Simulation summary

[HSE06 hybrid DFT] Bi2Si3O9 (P63/m), +0.75% biaxial strain in the (10-10) plane: calculated minimum direct energy gap = 5.068 eV
[TASK] Pb2LiCuS2F2 (No. 115), -2.4% biaxial strain in the (001) plane: calculated minimum direct energy gap = 2.336 eV
[r2SCAN meta-GGA] Cd5OTe4 (No. 119), -3.6% uniaxial strain along [001]: calculated minimum direct energy gap = 1.052 eV
[HSE06 hybrid DFT] Na2SnBrI3 (No. 107): calculated minimum direct energy gap = 1.331 eV, directionally averaged hole effective mass (harmonic mean) = 0.140 mₑ
[DFT (PBEsol)] CsCl3 (R-3m): calculated minimum direct energy gap = 2.902 eV
[r2SCAN meta-GGA] Ag3Cd2AsO6 (C2/m), +2.4% shear strain between [010] and [100]: calculated minimum direct energy gap = 0.481 eV
[optPBE-vdW] InGaAl6P8 (Cm): calculated minimum direct energy gap = 1.669 eV
[r2SCAN meta-GGA] IrC6N6H3 (No. 162): calculated minimum direct energy gap = 5.838 eV
[HSE06 hybrid DFT] FrAg2CuTe2 (francium silver copper telluride) (No. 12): calculated minimum direct energy gap = 2.933 eV, Hill shear modulus = 4.76 GPa, polycrystalline Young's modulus (Hill) = 12.19 GPa, Poisson's ratio νH in the Hill approximation = 0.281, vL (polycrystal) = 1.744 km/s, transverse elastic wave velocity in the polycrystal = 0.962 km/s
[HSE06 hybrid DFT] SiGe (P63mc): calculated minimum direct energy gap = 1.359 eV, Hill shear modulus = 63.42 GPa, polycrystalline Young's modulus (Hill) = 152.5 GPa, elastic constant C11 = 176.7 GPa, elastic constant C12 = 46.58 GPa, elastic constant C13 = 32.30 GPa
[HSE06 hybrid DFT] YbCl2 (Pnnm), on the lattice of YbBr2 (remark: 4f levels left out): calculated minimum direct energy gap = 6.219 eV, Hill shear modulus = 11.74 GPa, polycrystalline Young's modulus (Hill) = 27.15 GPa, Poisson's ratio νH in the Hill approximation = 0.156, vL (polycrystal) = 2.637 km/s, transverse elastic wave velocity in the polycrystal = 1.684 km/s
[HSE06+D3] Hf3S5Se (No. 8), +2.25% shear strain between [010] and [100]: calculated minimum direct energy gap = 1.898 eV, directionally averaged hole effective mass (harmonic mean) = 0.343 mₑ, strain energy per atom = 0.670 meV/atom, shear stress = 0.407 GPa; vs expt.: unstrained Hf3S5Se (alloy, P-3m1): band gap = 1.73 eV (300 K, optical absorption edge)
[HSE06+D3] TiPt2S3Se3 (No. 156), -1.6% biaxial strain in the (0001) plane: calculated minimum direct energy gap = 0.876 eV, strain energy per atom = 6.103 meV/atom, mean in-plane stress σ∥ (positive = tensile) = -3.117 GPa
[rev-vdW-DF2] ordered Zn0.5Hg0.5Te (No. 11): calculated minimum direct energy gap = 0.465 eV
[HSE06 hybrid DFT] Ga4Al3NAs6 (No. 160): calculated minimum direct energy gap = 0.502 eV
[HSE06 hybrid DFT] C2H8MgN2O4Te2 (No. 14), at 8 GPa: calculated minimum direct energy gap = 3.002 eV
[M05-2X] AuVF6 (R-3): calculated minimum direct energy gap = 5.133 eV
[DFT (PBEsol)] Ag2GeS3 (No. 36): calculated minimum direct energy gap = 0.529 eV; vs expt.: smallest direct gap = 2.13 eV (powder, UV-vis diffuse reflectance)
[rev-vdW-DF2] cyclododecasulfur (elemental sulfur), +0.8% biaxial strain in the (010) plane: calculated minimum direct energy gap = 2.157 eV
[GW (G0W0@LDA)] RbLiSe (P4/nmm), +2.4% uniaxial strain along [100]: calculated minimum direct energy gap = 3.748 eV
[r2SCAN meta-GGA] Ba2MgF6 (I4/mmm): calculated minimum direct energy gap = 7.631 eV
[revM06] Bi3SbV4O16 (No. 3), -0.8% biaxial strain in the (100) plane: calculated minimum direct energy gap = 4.846 eV
[HSE06 hybrid DFT] MgPb3Se2Te2 (No. 160): calculated minimum direct energy gap = 1.104 eV
[HSE12s] ordered CdSe0.125S0.375Te0.5 (No. 6), at 1 GPa: calculated minimum direct energy gap = 0.932 eV
[HSE06 hybrid DFT] GeSnSSe3 (Cm), on the lattice of TiSnSSe3: calculated minimum direct energy gap = 1.201 eV
[DFT-LDA] 1T-HfSe2 (P-3m1), +3.38% shear strain between [11-20] and [1-100]: calculated minimum direct energy gap = 1.102 eV; vs expt.: unstrained HfSe2 (1T, P-3m1): smallest direct gap = 2.02 eV (reflectivity)
[HSEsol] CsNa2P (cesium sodium phosphide) (No. 166), on the lattice of CsNa2As: calculated minimum direct energy gap = 0.806 eV, directionally averaged hole effective mass (harmonic mean) = 0.391 mₑ
[HSE06 hybrid DFT] Pb2ZnO2Cl2 (No. 12): calculated minimum direct energy gap = 3.650 eV
[RS-DDH] C20H19NO4 (No. 2): calculated minimum direct energy gap = 3.843 eV
[r²SCANh] ordered Hf0.25Zr0.75S1.5Se0.5 (No. 166), on the lattice of TiZr3S6Se2: calculated minimum direct energy gap = 0.792 eV
[HSE06 hybrid DFT] SnGe3Se3Te (Amm2), +1% biaxial strain in the (100) plane: calculated minimum direct energy gap = 0.663 eV, median optical transition energy = 2.262 eV, strain energy per atom = 1.275 meV/atom, mean in-plane stress σ∥ (positive = tensile) = 0.897 GPa
[DD-r²SCANH] Sn2LaTaO6 (tin lanthanum tantalum oxide) (No. 148): calculated minimum direct energy gap = 4.208 eV, median optical transition energy = 7.700 eV